We ran PBEsol on an atomically thin sheet of VHf2S6 (remark: doubtful) and found that its net magnetic moment is 0.1 μB/atom. When Sb2TiAlO6 (space group Pmm2) is calculated with PBEsol, the net magnetic moment is 0.1 μB/atom. We ran PBE+U on VSeNbO6 (space group Ima2) and found that its net magnetic moment is 0.0 μB/atom. When FePt3 (space group R-3m) is calculated with optB86b-vdW, the net magnetic moment is 0.9 μB/atom. Measurements on Fe0.25Pt0.75 (alloy, Fm-3m) find a saturation moment per atom of 0.94 μB (4.2 K, magnetization). We ran optB88-vdW on Mn3FeTe4 (space group C2/m) and found that its net magnetic moment is 0.1 μB/atom. We ran PBE on PdFeMn2 (space group P4/mmm) and found that its net magnetic moment is 2.0 μB/atom. We ran r2SCAN on FePbLiF6 (space group P-31c) and found that its net magnetic moment is 0.0 μB/atom. When NiFeO2 (space group C2/m) (+2% biaxial strain in the (100) plane) is calculated with revPBE, the net magnetic moment is 0.0 μB/atom.